Calculated properties

monoclinic BaTeO3 (P21/m) was studied in HSEsol, where its magnetization M equals 0.00 μB per atom.
trigonal Hg2TiSe2 (P-3m1) was studied in r²SCAN+rVV10, where its magnetization M equals 0.00 μB per atom.
beta-NaFeO2 was studied in r²SCAN+U, where its magnetization M equals 0.00 μB per atom. Experimentally, NaFeO2 (R-3m) has a saturation moment per atom of 1.25 μB (in a saturating field, pulsed-field magnetization to 25 T).
orthorhombic CsCdAlSe3 (P2221) was studied in r2SCAN, where its magnetization M equals 0.00 μB per atom.
Cr2BS4 (Fd-3m) was studied in PBE, where its magnetization M equals 0.00 μB per atom.
monoclinic Li2Hg3S4 (Cm) was studied in r²SCAN+rVV10, where its magnetization M equals 0.00 μB per atom.
tetragonal Sr2Ge (P42/mnm) was studied in PBE, where its magnetization M equals 0.00 μB per atom.
Within r²SCAN+rVV10, triclinic CsTl4ClF4 (P-1) is found to have a magnetization M of 0.00 μB per atom.
rhombohedral MgCN2 (R-3m) was studied in r²SCANh, where its magnetization M equals 0.00 μB per atom.
LiC6 (P6/mmm) was studied in r2SCAN, where its magnetization M equals 0.00 μB per atom.
Within r²SCAN+rVV10, tetragonal Th3ON2Te3 (I4/mmm) is found to have a magnetization M of 0.00 μB per atom.
Within r2SCAN, Fe2VS4 (P-1) is found to have a magnetization M of 0.00 μB per atom.